DFT results

As measured, ZnO (P63mc) has a refractive index of 2 (visible). DFT-HSE06 gives ZnO (P3m1) an onset of strong absorption (10 per μm) of 3.085 eV, a reflectance at 589 nm of 11.90 %, a refractive index at 589 nm of 2.053, an extinction coefficient at 589 nm of 0.000, a refractive index at 193 nm of 1.887 and an extinction coefficient at 193 nm of 0.331. DFT-PBEsol gives In6Ga2N (Fm-3m) a volume of 22.1 Å³/atom. DFT-PBEsol gives IrRuZnGa (F-43m) an elastic constant C44 of 130.8 GPa, a Poisson's ratio (Hill average) of 0.317, a longitudinal speed of sound in a polycrystal of 5.250 km/s, a transverse speed of sound in a polycrystal of 2.719 km/s and an elastic Debye temperature of 381.4 K. MACE-MPA-0 (machine-learned potential) gives ZrSnTe4 (Imm2) (remark: doubtful: it includes the strain energy of another functional's geometry) a formation energy of -0.55 eV/atom. AK13 gives C3H7PO2 (P-1) (at 1 GPa) (remark: doubtful) a hole mass (harmonic mean over directions) of 4.436 m_e. DFT-PBEsol gives Ge6SSe3Te2 (P3m1) (+2% biaxial strain in the (0001) plane) a volume of 23.1 Å³/atom. DFT-PBEsol gives Ti2TaNbCo12 (P4/mmm) (-0.8% uniaxial strain along [100]) a density of states within about 0.4 eV of the Fermi level of 1.249 states/eV per atom, an energy relative to the unstrained cell of 0.550 meV/atom and a uniaxial stress, positive in tension of -1.794 GPa. DFT-PBEsol predicts that Na2TaVS4 (P-62m) has a computed band gap of 0.44 eV. rev-vdW-DF2 gives C10HgMn2O10 (P-1) (at 3 GPa) (remark: doubtful) a mean electron effective mass of 2.64 m_e. LAK gives GaAlAsSb (P2/m) (remark: doubtful: it includes the strain energy of another functional's geometry) a formation energy of -0.16 eV/atom. BEEF-vdW gives TaNbCo4 (P6_3mc) (spins ferromagnetic) (remark: doubtful) a volume of 12.8 Å³/atom. rVV10 predicts that C14H12Cl6Si2 (P-1) (at 1 GPa) (remark: doubtful: the cell isn't fully relaxed) has a computed band gap of 3.85 eV. DFT-r2SCAN gives Rh3Ir (P63/mmc) (remark: doubtful: it includes the strain energy of another functional's geometry) a formation energy of 0.06 eV/atom. MACE-MPA-0 (machine-learned potential) predicts that TiNiGeSi (Pmn2_1) has a formation energy of -0.43 eV/atom. In the lab, unstrained MgBi2O6 (P42/mnm) shows a band gap of 1.8 eV (powder, optical band gap). r2SCANh gives trirutile-type MgBi2O6 (+1% biaxial strain in the (001) plane) a computed smallest direct gap of 0.773 eV. DFT-HSE06 predicts that Ag4TeS5 (I4/m) (at 2.5 GPa) has a density of states within about 0.2 eV of the Fermi level of 0.390 states/eV per atom. PBEsol+D3(BJ) gives LaLuAu2O6 (R32) a computed band gap of 0.00 eV. DFT-r2SCAN gives Fe3PtNi4 (C2/m) (-4.5% biaxial strain in the (010) plane) a net magnetic moment of 1.49 μB/atom. DFT-r2SCAN gives Cs2SrZn2S4 (C2/m) (remark: without LO-TO splitting) a highest zone-center phonon frequency of 321 cm-1. DFT-PBEsol gives TaMoCo4Al2 (P4/mmm) (-1.5% biaxial strain in the (001) plane) a volume of 12.4 Å³/atom. DFT-PBEsol gives Co2Pd2Ni3 (R3m) a density of states within about 0.2 eV of the Fermi level of 1.302 states/eV per atom, a spin polarisation near the Fermi level of -68.20 % and a largest spin moment on one atom of 1.813 μB. DFT-r2SCAN gives TiTa2Ge6 (C222) (+2.4% uniaxial strain along [001]) a volume of 16.1 Å³/atom. PET-OMat-S+D3(BJ) (machine-learned potential) gives BCl3 (P63/m) (at 8 GPa) a shear modulus (Hill average) of 20.29 GPa, a Young's modulus (Hill average) of 53.13 GPa, an elastic constant C11 of 91.93 GPa, an elastic constant C12 of 27.68 GPa, an elastic constant C13 of 26.78 GPa and an elastic constant C33 of 74.12 GPa. DFT-PBEsol gives Co7Ag (Fmm2) (+3% biaxial strain in the (001) plane, other dimensions held) a net magnetic moment of 1.44 μB/atom.